Relaxed structures from a DFT study of interstitial P in PbZrO3 (Pbam)

They can include metastable forms and reference structures, such as a clean host or a free molecule. Learned potentials proposed many of the starting structures, and made any amorphous part.

A periodic cell (O96PPb32Zr32, charge +3), relaxed in r2SCAN:
161
Lattice="0 11.8259 -8.2202 0 -11.8259 -8.2202 -11.8314 0 -8.2202" pbc="T T T"
O -8.998 0.08 -22.559
O -10.535 -1.832 -20.569
O -10.19 4.113 -20.565
Pb -10.46 1.454 -20.308
O -6.06 -0.086 -18.783
O -9.095 0.169 -18.7
Zr -10.327 -1.506 -18.492
Zr -7.484 1.461 -18.523
O -8.609 3.236 -18.478
Zr -10.432 4.446 -18.492
O -11.577 2.712 -18.441
O -5.67 2.716 -18.399
O -11.695 -9.034 -18.268
O -6.074 -2.864 -18.314
O -8.97 -2.97 -18.238
O -10.257 -7.057 -16.441
O -7.576 -4.591 -16.441
Pb -9.985 -4.513 -16.44
Pb -7.2 -1.857 -16.44
O -4.55 -1.448 -16.44
O -10.672 -1.076 -16.44
Pb -5.153 1.025 -16.44
Pb -10.53 1.449 -16.44
O -1.687 1.39 -16.441
O -7.719 1.569 -16.441
P -2.958 2.362 -16.441
Pb -7.651 4.246 -16.44
O -10.08 4.575 -16.44
O -7.661 6.971 -16.44
Pb -10.076 7.437 -16.439
O -2.724 3.137 -15.084
O -8.772 -8.81 -14.813
O -9.011 8.774 -14.698
O -11.693 -9.036 -14.614
O -8.967 -2.968 -14.645
O -6.072 -2.865 -14.568
O -3.13 -3.117 -14.479
O -5.67 2.715 -14.484
Zr -7.417 -10.409 -14.353
Zr -10.363 -7.451 -14.353
Zr -4.488 -7.423 -14.363
Zr -10.326 -1.506 -14.389
Zr -4.356 -1.493 -14.37
Zr -7.484 1.462 -14.358
O -11.578 2.712 -14.439
O -8.61 3.237 -14.403
Zr -10.433 4.446 -14.388
Zr -4.551 4.508 -14.427
Zr -7.359 7.375 -14.41
Zr -10.286 10.333 -14.389
Zr -7.318 -4.508 -14.338
O -5.844 -5.886 -14.171
O -8.947 -5.845 -14.157
O -9.095 0.17 -14.18
O -3.152 0.193 -14.228
Zr -1.359 1.394 -14.214
O -6.062 -0.086 -14.098
O -0.141 -0.133 -14.083
O -6.048 5.798 -14.1
O -2.962 -5.936 -13.991
O -3.009 5.895 -14.04
O -8.979 5.98 -14.022
Pb -10.46 1.454 -12.572
Pb -4.579 1.493 -12.524
Pb -7.672 4.381 -12.505
Pb -1.77 -7.291 -12.388
Pb -4.159 -4.441 -12.417
Pb -7.069 -1.526 -12.385
O -4.196 3.967 -12.361
O -7.455 -10.006 -12.348
O -4.196 -7.858 -12.3
Pb -10.036 -4.496 -12.34
O -7.602 -4.086 -12.32
O -1.565 -4.15 -12.335
O -10.533 -1.833 -12.312
O -4.652 -1.82 -12.326
O -7.455 1.82 -12.313
O -1.67 1.887 -12.333
O -10.191 4.112 -12.316
Pb -1.77 4.535 -12.273
Pb -10.036 7.33 -12.319
O -7.601 7.74 -12.341
O -4.651 10.005 -12.335
Pb -7.068 10.3 -12.274
Pb -7.671 -7.445 -12.155
Pb -1.178 -1.528 -12.216
Pb -4.16 7.384 -12.242
Pb -4.578 -10.332 -12.136
O -0.086 -0.02 -10.723
O -2.961 5.889 -10.67
O -6.045 -6.025 -10.561
O -3.007 -5.933 -10.621
O -8.978 -5.847 -10.639
O -6 -0.075 -10.574
O -5.842 5.941 -10.493
O -8.946 5.979 -10.505
O -3.151 -11.634 -10.433
O -2.977 -0.006 -10.4
O -0.075 5.836 -10.422
O -0.068 -5.98 -10.315
Zr -7.359 -4.451 -10.25
Zr -1.458 -4.436 -10.307
Zr -10.286 -1.493 -10.272
Zr -4.404 -1.46 -10.278
O -8.997 0.079 -10.322
Zr -7.418 1.417 -10.307
Zr -1.558 1.463 -10.254
Zr -10.363 4.375 -10.308
Zr -4.488 4.403 -10.297
Zr -7.318 7.318 -10.323
Zr -1.422 7.367 -10.265
Zr -4.355 10.333 -10.29
Zr -4.551 -7.318 -10.234
O -3.132 8.707 -10.182
O -0.2 -2.803 -10.075
O -9.014 -3.055 -9.963
O -3.111 -3.067 -10.035
O -6.045 -2.92 -9.997
O -5.819 2.874 -9.979
O -2.788 3.097 -9.962
O -0.119 8.907 -9.924
O -8.774 3.015 -9.847
O -2.725 -8.689 -9.578
O -4.514 -7.022 -8.221
Pb -1.018 -7.019 -8.221
O -1.728 -4.723 -8.22
Pb -4.197 -4.306 -8.22
Pb -7.122 -1.514 -8.219
Pb -1.274 -1.533 -8.219
O -4.72 -1.161 -8.221
O -10.669 -1.108 -8.22
O -7.142 1.142 -8.22
O -1.193 1.166 -8.22
Pb -10.217 1.52 -8.219
Pb -4.724 1.504 -8.22
Pb -7.572 4.242 -8.221
Pb -1.801 4.407 -8.22
O -4.171 4.818 -8.221
O -1.843 7.092 -8.22
Pb -4.217 7.443 -8.22
Pb -1.141 10.196 -8.219
O -5.817 2.872 -6.46
O -2.788 3.097 -6.479
O -0.116 8.905 -6.517
O -3.108 -3.065 -6.408
O -6.041 -2.923 -6.446
O -0.197 -2.805 -6.365
Zr -4.404 -1.461 -6.162
Zr -1.558 1.463 -6.186
Zr -1.421 7.367 -6.175
O -0.07 -5.984 -6.125
Zr -1.458 -4.437 -6.134
O -2.978 -0.006 -6.041
O -0.076 5.835 -6.017
O -6.002 -0.077 -5.868
O -0.086 -0.021 -5.717
Pb -1.177 -1.529 -4.223
O -1.565 -4.15 -4.105
O -1.673 1.887 -4.107
O -0.139 -0.131 -2.361
Zr -1.359 1.394 -2.227

A periodic cell (O96PPb32Zr32, charge +5), relaxed in r2SCAN:
161
Lattice="0 11.8259 -8.2202 0 -11.8259 -8.2202 -11.8314 0 -8.2202" pbc="T T T"
O -8.772 -0.095 -22.366
O -11.83 -0.015 -22.369
Pb -10.625 1.561 -20.603
O -10.471 -1.827 -20.516
O -10.086 4.029 -20.537
O -5.89 0.038 -18.933
O -11.821 -0.015 -18.809
O -11.639 5.98 -18.718
O -8.799 -0.052 -18.631
Zr -10.421 -7.321 -18.534
Zr -7.417 -4.395 -18.528
Zr -10.292 -1.429 -18.473
Zr -4.509 -1.37 -18.514
Zr -7.438 1.471 -18.495
Zr -10.325 4.38 -18.476
O -11.642 2.834 -18.298
O -9.089 -3.113 -18.202
O -6.125 -2.8 -18.24
O -5.77 2.858 -18.232
O -8.697 3.047 -18.154
O -4.825 -1.018 -16.453
Pb -10.473 -9.934 -16.435
Pb -7.725 -7.398 -16.431
O -10.216 -7.281 -16.439
Pb -4.99 -4.788 -16.413
O -7.555 -4.716 -16.426
Pb -10.137 -4.274 -16.389
Pb -7.194 -1.529 -16.442
O -10.604 -1.118 -16.409
O -7.072 1.101 -16.436
Pb -10.57 1.497 -16.429
Pb -4.702 1.519 -16.447
Pb -7.651 4.373 -16.427
O -10.083 4.782 -16.431
O -7.717 7.176 -16.433
Pb -10.152 7.521 -16.374
Pb -0.971 -0.829 -16.299
O -2.728 -2.797 -15.396
O -8.74 -8.824 -14.702
O -8.673 3.075 -14.668
O -9.028 -3.057 -14.641
O -5.946 -2.913 -14.636
O -5.734 2.836 -14.633
O -11.564 2.741 -14.49
O -2.723 3.211 -14.482
O -9.077 8.675 -14.493
Zr -7.436 -10.352 -14.388
O -11.597 -9.019 -14.434
Zr -4.449 -1.369 -14.421
Zr -7.453 1.464 -14.384
Zr -10.369 4.434 -14.41
Zr -4.521 4.451 -14.391
Zr -7.356 7.4 -14.395
Zr -10.285 10.346 -14.352
Zr -4.484 -7.377 -14.342
Zr -10.412 -7.322 -14.331
O -5.934 -5.914 -14.348
Zr -7.4 -4.388 -14.322
Zr -10.314 -1.44 -14.324
O -2.929 0.034 -14.324
Zr -1.541 1.544 -14.334
Zr -1.343 -4.527 -14.2
O -8.902 0.029 -14.217
O -5.859 5.991 -14.161
O -8.834 -5.963 -14.12
O -3.013 -5.819 -13.965
O -5.865 0 -14.013
O -8.835 5.864 -14.032
O -2.988 5.959 -13.944
Pb -1.774 4.351 -12.552
Pb -4.348 7.369 -12.554
Pb -4.751 -10.312 -12.392
O -4.382 -1.848 -12.398
Pb -4.721 1.479 -12.352
Pb -10.644 1.677 -12.35
Pb -7.692 4.484 -12.352
Pb -10.059 7.495 -12.413
Pb -7.216 10.427 -12.439
O -7.27 -9.969 -12.33
O -4.36 -7.705 -12.317
Pb -7.662 -7.35 -12.348
O -7.584 -4.094 -12.31
O -1.679 -3.99 -12.309
O -10.607 -1.863 -12.267
Pb -1.175 -1.418 -12.278
O -7.213 1.848 -12.337
O -1.323 1.786 -12.31
O -10.105 4.034 -12.341
O -4.356 4.071 -12.329
O -7.574 7.705 -12.326
O -4.388 9.953 -12.284
Pb -1.821 -7.381 -12.213
Pb -4.236 -4.5 -12.178
Pb -10.041 -4.37 -12.208
Pb -7.052 -1.461 -12.189
O -2.965 -5.909 -10.674
O -5.823 0.023 -10.705
O -2.916 5.816 -10.709
O -8.767 -5.993 -10.636
Zr -1.414 7.037 -10.58
O -0.07 -5.946 -10.491
O -8.683 -0.101 -10.486
O -8.83 5.84 -10.548
O -5.854 -5.811 -10.399
O -2.875 -0.066 -10.411
Zr -1.554 -10.303 -10.286
Zr -4.523 -7.378 -10.25
Zr -4.341 -1.461 -10.296
Zr -10.175 -1.329 -10.279
Zr -7.382 1.522 -10.279
Zr -1.508 1.458 -10.259
Zr -4.5 4.399 -10.312
O -5.85 5.987 -10.289
O -2.766 -8.671 -10.154
Zr -7.365 -4.449 -10.243
Zr -1.435 -4.423 -10.244
O -6.187 -2.734 -10.179
O -11.608 2.795 -10.218
O -9.286 -3.209 -10.145
O -3.196 -3.158 -10.027
O -0.175 -2.838 -9.977
O -5.762 2.835 -9.984
O -8.747 2.989 -9.974
O -2.842 3.019 -9.969
O -3.326 8.623 -9.644
O -0.97 8.807 -9.278
P -2.297 8.445 -8.524
O -1.227 -10.273 -8.204
Pb -1.717 -7.433 -8.247
O -4.109 -7.066 -8.207
O -1.792 -4.817 -8.22
Pb -4.187 -4.375 -8.214
Pb -7.088 -1.465 -8.195
Pb -1.163 -1.485 -8.182
O -10.466 -1.349 -8.227
O -4.726 -1.209 -8.217
O -7.071 1.052 -8.218
O -1.162 1.244 -8.2
Pb -4.669 1.528 -8.191
Pb -1.807 4.226 -8.222
O -4.173 4.728 -8.216
O -2.016 6.954 -8.232
O -0.081 -2.935 -6.543
O -3.141 -3.125 -6.373
O -5.717 2.794 -6.383
O -2.772 3.102 -6.399
O -6.083 -2.817 -6.267
O -0.087 8.865 -6.28
Zr -1.422 -4.428 -6.193
Zr -1.527 1.46 -6.159
Zr -4.365 -1.464 -6.127
O -0.104 -5.998 -5.97
O -2.985 0.035 -6.01
O -0.104 -0.122 -5.857
O -0.002 5.865 -5.93
O -5.892 -0.022 -5.736
O -1.467 -3.955 -4.114
Pb -1.26 -1.285 -4.09
O -1.303 1.69 -4.099
O -0.063 -0.146 -2.172
O -2.937 -0.018 -2.089

A periodic cell (O96PPb32Zr32, charge -2, atomic moments summing to 0.7 μB), relaxed in r2SCAN:
161
Lattice="0 11.8259 -8.2202 0 -11.8259 -8.2202 -11.8314 0 -8.2202" pbc="T T T"
O -8.977 0.07 -22.453
Pb -10.573 1.446 -20.667
O -10.489 -1.845 -20.549
O -10.388 4.1 -20.548
O -5.896 -0.009 -18.889
O -11.794 -5.857 -18.696
O -8.782 -0.119 -18.674
O -11.778 5.988 -18.6
Zr -7.392 -4.449 -18.462
Zr -10.309 -1.481 -18.481
Zr -7.47 1.481 -18.479
Zr -10.31 4.433 -18.428
O -11.701 -8.985 -18.309
O -9.089 -3.135 -18.345
O -6.139 -2.808 -18.296
O -8.828 2.965 -18.272
O -5.857 2.883 -18.214
O -11.729 2.887 -18.148
Pb -10.535 -10.382 -16.518
Pb -7.13 -1.502 -16.452
O -7.693 7.039 -16.452
Pb -7.722 -7.438 -16.425
O -10.154 -7.089 -16.424
O -7.722 -4.763 -16.421
O -10.583 -1.168 -16.425
O -4.73 -1.196 -16.442
O -7.186 1.08 -16.439
O -1.178 1.174 -16.432
Pb -10.628 1.557 -16.446
Pb -4.658 1.625 -16.366
O -10.105 4.8 -16.417
Pb -10.085 7.422 -16.423
Pb -10.247 -4.434 -16.338
Pb -7.408 4.398 -16.225
O -5.869 2.964 -14.79
O -8.987 8.787 -14.661
O -8.654 -8.687 -14.565
O -9.125 -3.15 -14.564
O -3.154 -3.107 -14.634
O -6.135 -2.796 -14.59
O -3.229 2.629 -14.593
O -11.65 2.798 -14.649
O -8.691 3.121 -14.594
O -11.288 -9.42 -14.53
Zr -7.462 -10.377 -14.391
Zr -10.521 -7.43 -14.372
Zr -4.541 -7.381 -14.391
Zr -7.371 -4.423 -14.384
Zr -10.314 -1.469 -14.39
Zr -4.349 -1.445 -14.389
Zr -7.449 1.466 -14.392
Zr -1.478 1.548 -14.377
Zr -10.426 4.453 -14.39
Zr -4.336 4.469 -14.386
O -6.164 5.684 -14.355
Zr -7.358 7.369 -14.375
Zr -10.313 10.328 -14.358
O -11.497 -5.509 -14.282
O -5.979 -5.944 -14.188
O -2.827 -0.109 -14.188
O -8.863 -0.019 -14.207
O -3.563 6.472 -14.236
O -5.819 0.11 -14.06
O -8.864 -5.976 -13.985
O -3.013 -5.911 -13.996
O -0.078 -0.111 -13.974
O -8.975 5.962 -14.011
Pb -4.766 -10.347 -12.363
O -4.373 -7.775 -12.351
Pb -7.696 -7.356 -12.441
Pb -1.8 -7.355 -12.447
Pb -10.14 -4.495 -12.44
O -1.635 -4.073 -12.358
Pb -1.233 -1.372 -12.362
Pb -4.684 1.483 -12.372
Pb -7.617 4.472 -12.442
O -7.251 -10.035 -12.335
Pb -4.162 -4.463 -12.319
O -7.53 -4.058 -12.333
O -10.533 -1.853 -12.328
O -4.614 -1.818 -12.346
Pb -7.062 -1.529 -12.305
Pb -10.697 1.477 -12.332
O -1.308 1.826 -12.3
O -7.216 1.884 -12.348
O -10.255 4.059 -12.343
O -4.395 4.191 -12.338
O -7.498 7.687 -12.335
O -4.55 9.947 -12.341
Pb -10.069 7.373 -12.23
Pb -4.244 7.377 -12.173
Pb -7.119 10.377 -12.207
Pb -1.466 4.315 -11.719
O -8.849 -5.955 -10.689
O -2.965 -5.944 -10.714
O -11.818 0.002 -10.661
O -5.892 0.044 -10.666
O -8.879 5.885 -10.657
O -0.006 -0.02 -10.612
O -5.906 -5.87 -10.486
O -2.977 -0.007 -10.476
O -3.005 5.931 -10.501
O -8.844 -0.047 -10.444
O -5.964 5.893 -10.372
Zr -1.552 -10.369 -10.285
Zr -4.556 -7.394 -10.312
Zr -7.38 -4.465 -10.293
Zr -1.45 -4.371 -10.326
Zr -10.301 -1.488 -10.292
Zr -4.396 -1.476 -10.276
Zr -7.445 1.466 -10.309
Zr -10.391 4.43 -10.324
Zr -4.533 4.44 -10.271
Zr -1.426 7.397 -10.252
Zr -4.371 10.372 -10.273
Zr -1.522 1.394 -10.232
O -2.966 -8.917 -10.13
O -3.125 -3.059 -10.1
O -6.17 -2.766 -10.094
O -9.074 -3.095 -9.979
O -0.155 -2.865 -9.979
O -5.798 2.849 -9.985
O -2.884 2.978 -9.962
O -8.739 3.057 -10.012
O -3.161 8.727 -10.007
O -0.233 9.043 -10.047
Pb -1.645 -7.253 -8.782
O -4.159 -7.085 -8.271
O -1.756 -4.777 -8.264
Pb -4.71 1.525 -8.269
Pb -7.138 -1.549 -8.224
O -10.664 -1.116 -8.219
O -4.758 -1.117 -8.238
O -7.144 1.123 -8.229
O -1.219 1.119 -8.194
Pb -1.766 4.361 -8.183
O -4.189 4.753 -8.196
O -1.788 7.05 -8.21
Pb -4.171 7.438 -8.238
Pb -1.215 10.36 -8.18
Pb -4.248 -4.419 -8.076
Pb -1.277 -1.613 -8.147
O -2.971 -2.855 -6.592
O -5.973 -2.964 -6.47
O -0.228 -2.83 -6.416
O -5.724 2.774 -6.402
O -2.754 3.127 -6.362
O -0.142 8.942 -6.449
Zr -1.536 -4.499 -6.166
Zr -4.395 -1.467 -6.16
Zr -1.551 1.452 -6.155
Zr -1.436 7.392 -6.17
P -1.433 -7.317 -6.137
O -3.045 0.083 -5.984
O -0.128 5.819 -5.986
O -5.986 -0.061 -5.8
O -0.028 -0.023 -5.789
O -1.713 -4.177 -4.117
Pb -1.162 -1.489 -4.098
O -1.311 1.813 -4.118
O -2.88 -0.1 -2.229

A periodic cell (O96PPb32Zr32, atomic moments summing to 0.7 μB), relaxed in r2SCAN:
161
Lattice="0 11.8259 -8.2202 0 -11.8259 -8.2202 -11.8314 0 -8.2202" pbc="T T T"
O -8.814 -0.021 -22.517
O -11.776 0.024 -22.222
O -10.34 -1.811 -20.558
Pb -10.559 1.469 -20.587
O -10.211 4.075 -20.559
O -5.901 0.002 -18.869
O -11.753 0.05 -18.868
O -11.82 -5.903 -18.625
O -8.816 -0.016 -18.606
Zr -10.409 -7.378 -18.495
Zr -10.257 -1.438 -18.482
Zr -7.426 1.485 -18.494
Zr -10.383 4.477 -18.498
O -5.698 2.8 -18.258
O -8.668 3.109 -18.267
O -11.648 -9.001 -18.244
O -9.068 -3.107 -18.23
O -6.107 -2.822 -18.245
O -11.607 2.868 -18.162
Pb -10.618 -10.3 -16.455
Pb -7.133 -1.526 -16.453
Pb -7.655 -7.436 -16.447
O -10.03 -7.017 -16.447
O -7.722 -4.807 -16.447
Pb -10.096 -4.389 -16.446
O -10.67 -1.16 -16.444
O -4.731 -1.138 -16.407
O -1.189 1.139 -16.407
O -7.077 1.166 -16.44
Pb -10.583 1.519 -16.397
Pb -4.679 1.507 -16.4
Pb -7.642 4.387 -16.439
O -10.029 4.812 -16.44
O -7.722 7.016 -16.44
Pb -10.111 7.439 -16.437
O -10.675 10.659 -16.44
O -11.63 -8.971 -14.756
O -6.117 -2.856 -14.757
O -8.689 3.106 -14.661
O -9.059 8.723 -14.663
O -8.677 -8.724 -14.612
O -9.072 -3.099 -14.613
O -3.169 -3.092 -14.573
O -0.18 -2.828 -14.583
O -11.627 2.818 -14.606
O -5.738 2.828 -14.583
O -2.748 3.096 -14.573
Zr -7.42 -10.342 -14.387
Zr -10.411 -7.372 -14.397
Zr -4.488 -7.398 -14.392
Zr -7.34 -4.453 -14.397
Zr -10.33 -1.483 -14.387
Zr -7.504 1.451 -14.415
Zr -10.403 4.449 -14.388
Zr -4.483 4.482 -14.398
Zr -7.348 7.378 -14.388
Zr -10.247 10.375 -14.414
Zr -4.431 -1.474 -14.318
O -8.936 0.022 -14.298
O -2.96 0.001 -14.264
Zr -1.488 1.475 -14.317
O -11.826 5.907 -14.26
O -5.926 5.919 -14.259
O -5.907 -5.915 -14.233
O -2.933 -5.955 -14.064
O -2.987 5.957 -14.063
O -8.876 -5.912 -14.009
O -5.974 -0.022 -14.001
O -8.876 5.914 -13.975
Pb -7.718 -7.393 -12.361
Pb -10.035 -4.431 -12.359
O -4.961 -2.148 -12.377
Pb -0.95 -1.744 -12.379
Pb -7.193 -1.47 -12.363
Pb -4.97 1.741 -12.379
O -0.96 2.15 -12.376
Pb -1.737 4.505 -12.354
Pb -4.742 -10.369 -12.322
O -7.227 -9.987 -12.331
O -4.265 -7.749 -12.332
Pb -1.802 -7.39 -12.328
Pb -4.182 -4.5 -12.345
O -1.632 -4.156 -12.338
O -7.54 -4.074 -12.339
O -10.523 -1.837 -12.33
Pb -10.683 1.467 -12.326
O -7.412 1.812 -12.337
O -10.195 4.069 -12.328
O -4.287 4.156 -12.338
Pb -7.736 4.451 -12.324
Pb -10.015 7.377 -12.319
Pb -4.118 7.397 -12.326
O -7.557 7.758 -12.327
O -4.572 9.997 -12.325
Pb -7.069 10.36 -12.326
P -2.958 -0.001 -11.686
O -8.874 -5.914 -10.683
O -8.874 5.911 -10.674
O -2.93 -5.953 -10.612
O -5.992 -0.043 -10.649
O -2.985 5.95 -10.613
O -5.913 -5.914 -10.431
O -8.932 0.012 -10.382
O -5.929 5.908 -10.405
O -0.002 5.922 -10.435
Zr -1.537 -10.364 -10.258
Zr -4.488 -7.389 -10.274
Zr -7.369 -4.476 -10.277
Zr -1.441 -4.466 -10.273
Zr -4.547 -1.571 -10.316
Zr -10.325 -1.485 -10.274
Zr -7.495 1.44 -10.262
Zr -1.374 1.572 -10.316
Zr -4.479 4.468 -10.274
Zr -7.342 7.379 -10.274
Zr -1.432 7.39 -10.275
Zr -4.383 10.366 -10.258
O -3.199 -3.108 -10.095
O -0.211 -2.791 -10.125
O -5.715 2.797 -10.122
O -2.729 3.101 -10.088
O -2.768 -8.743 -10.011
O -9.09 -3.113 -10.049
O -2.956 -0.004 -9.995
O -8.69 3.103 -10.006
O -3.156 8.742 -10.017
O -0.226 9.031 -10.04
O -6.154 -2.859 -9.948
Pb -1.234 -1.485 -8.254
Pb -4.685 1.491 -8.259
Pb -1.734 -7.467 -8.212
O -4.143 -7.07 -8.221
O -1.776 -4.737 -8.226
Pb -4.174 -4.39 -8.207
Pb -7.169 -1.516 -8.175
O -4.8 -1.162 -8.22
O -7.081 1.159 -8.223
O -1.119 1.158 -8.22
Pb -1.747 4.391 -8.211
O -4.145 4.741 -8.227
O -1.776 7.074 -8.222
Pb -4.186 7.468 -8.212
Pb -1.241 10.319 -8.18
O -3.153 -3.081 -6.421
O -6.123 -2.817 -6.384
O -0.205 -2.805 -6.398
O -5.711 2.805 -6.402
O -2.764 3.084 -6.424
Zr -1.431 -4.426 -6.172
Zr -4.389 -1.463 -6.176
Zr -1.53 1.465 -6.176
Zr -1.437 7.345 -6.178
O -2.959 0.001 -6.067
O -0.015 -5.913 -6.009
O -5.905 0.006 -5.781
O -0.014 -0.004 -5.781
O -1.655 -4.075 -4.113
Pb -1.178 -1.457 -4.101
O -1.347 1.831 -4.105
O -0.018 0 -2.428
O -2.96 0 -2.181

A periodic cell (O96PPb32Zr32, charge +2, atomic moments summing to 0.7 μB), relaxed in r2SCAN with forces of up to 0.14 eV/Å left:
161
Lattice="0 11.8259 -8.2202 0 -11.8259 -8.2202 -11.8314 0 -8.2202" pbc="T T T"
O -8.875 0.05 -22.449
O -10.464 -1.778 -20.543
Pb -10.622 1.498 -20.499
O -10.152 4.031 -20.549
O -5.934 -0.055 -18.87
O -11.827 -0.018 -18.801
O -11.793 5.932 -18.659
O -8.851 0.039 -18.649
Zr -10.382 -7.381 -18.483
Zr -10.228 -1.446 -18.491
Zr -7.41 1.497 -18.492
Zr -10.373 4.452 -18.501
O -9.021 -3.078 -18.256
O -6.063 -2.792 -18.28
O -11.586 2.799 -18.299
O -5.644 2.781 -18.308
O -8.64 3.119 -18.238
Pb -7.088 -1.5 -16.496
O -4.674 -1.124 -16.455
Pb -10.61 -10.325 -16.383
Pb -7.631 -7.415 -16.43
O -10.051 -7.061 -16.438
O -7.675 -4.758 -16.439
Pb -10.048 -4.352 -16.432
O -10.601 -1.174 -16.445
O -7.041 1.155 -16.445
Pb -10.585 1.491 -16.441
Pb -4.645 1.498 -16.447
Pb -7.634 4.405 -16.429
O -10.039 4.785 -16.438
O -7.703 7.044 -16.437
Pb -10.074 7.45 -16.372
Pb -1.388 -1.352 -15.767
O -3.063 -3.01 -14.665
O -11.6 -9.026 -14.588
O -8.653 -8.716 -14.646
O -9.037 -3.083 -14.632
O -6.061 -2.816 -14.648
O -5.698 2.817 -14.601
O -8.655 3.117 -14.629
O -2.739 3.154 -14.563
O -9.011 8.745 -14.616
O -11.561 2.765 -14.532
Zr -7.418 -10.341 -14.373
Zr -10.358 -7.389 -14.379
Zr -4.5 -7.366 -14.379
Zr -7.323 -4.425 -14.378
Zr -4.421 -1.453 -14.353
Zr -7.419 1.495 -14.395
Zr -10.376 4.469 -14.39
Zr -4.511 4.463 -14.383
Zr -7.325 7.392 -14.374
Zr -10.232 10.372 -14.392
Zr -10.244 -1.44 -14.346
O -8.858 0.042 -14.265
O -2.958 0.037 -14.293
Zr -1.517 1.547 -14.35
O -11.829 -5.962 -14.227
O -5.93 -5.918 -14.227
O -5.935 5.906 -14.229
O -0.035 -0.048 -14.12
O -8.873 -5.889 -14
O -2.981 -5.872 -13.992
O -5.909 0.003 -14.005
O -8.897 5.94 -14
O -2.962 5.929 -14.036
Pb -10.663 1.609 -12.458
Pb -1.794 -7.316 -12.358
Pb -10.016 -4.419 -12.354
Pb -1.808 4.401 -12.371
Pb -4.707 -10.318 -12.252
O -7.247 -9.982 -12.324
O -4.278 -7.734 -12.33
Pb -7.677 -7.365 -12.333
Pb -4.127 -4.447 -12.306
O -1.637 -4.082 -12.326
O -7.538 -4.044 -12.329
O -10.39 -1.757 -12.307
O -4.57 -1.827 -12.325
Pb -7.073 -1.434 -12.314
Pb -4.757 1.503 -12.331
O -1.291 1.817 -12.317
O -7.226 1.854 -12.33
O -10.167 4.032 -12.329
O -4.29 4.084 -12.328
Pb -7.689 4.466 -12.315
Pb -10.006 7.418 -12.306
Pb -4.139 7.449 -12.336
O -7.529 7.744 -12.325
O -4.478 10.025 -12.33
Pb -7.08 10.406 -12.259
Pb -1.091 -1.516 -12.207
O -8.858 -5.906 -10.686
O -2.986 -5.856 -10.672
O -5.909 0.003 -10.664
O -2.927 5.848 -10.672
O -8.874 5.924 -10.649
O -3.178 -11.485 -10.414
O -0.03 -5.968 -10.429
O -5.919 -5.904 -10.427
O -8.855 0.041 -10.397
O -2.926 -0.01 -10.401
O -5.893 5.924 -10.411
Zr -1.576 -10.193 -10.255
Zr -4.489 -7.344 -10.274
Zr -1.408 -4.461 -10.291
Zr -7.33 -4.447 -10.276
Zr -10.134 -1.459 -10.272
Zr -4.371 -1.451 -10.281
Zr -7.413 1.508 -10.266
Zr -1.525 1.481 -10.265
Zr -4.495 4.439 -10.273
Zr -1.501 7.228 -10.297
Zr -7.305 7.398 -10.274
Zr -4.296 10.393 -10.283
O -2.702 -8.578 -10.057
O -0.173 -2.811 -10.096
O -11.557 2.729 -10.084
O -3.245 8.584 -10.056
O -0.282 9.085 -10.139
O -9.068 -3.116 -10.025
O -3.12 -3.07 -10.013
O -6.103 -2.81 -10.024
O -5.705 2.813 -10.027
O -8.639 3.125 -10.025
O -2.763 3.092 -10.046
Pb -1.142 -1.494 -8.315
O -1.212 -10.582 -8.215
Pb -1.725 -7.364 -8.17
O -4.123 -7.041 -8.219
O -1.766 -4.789 -8.228
Pb -4.157 -4.348 -8.221
Pb -7.124 -1.498 -8.224
O -10.563 -1.206 -8.229
O -4.744 -1.109 -8.234
O -7.064 1.129 -8.218
O -1.164 1.224 -8.216
Pb -4.674 1.535 -8.208
Pb -1.743 4.376 -8.223
O -4.106 4.78 -8.219
O -1.758 7.03 -8.225
Pb -4.194 7.463 -8.186
O -3.087 -3.026 -6.385
O -0.144 -2.865 -6.403
O -6.05 -2.847 -6.43
O -5.706 2.828 -6.43
O -2.724 3.147 -6.375
O -0.075 8.908 -6.311
Zr -1.403 -4.52 -6.175
Zr -4.452 -1.441 -6.194
Zr -1.527 1.506 -6.175
Zr -1.403 7.356 -6.158
O -2.978 0.046 -6.055
O -0.036 5.849 -5.996
O 0.001 -0.009 -5.92
O -5.939 -0.027 -5.78
Pb -1.475 -1.584 -4.809
O -1.649 -4.097 -4.124
O -1.274 1.777 -4.093
O -0.242 -0.26 -2.241
P -1.273 -1.483 -2.075
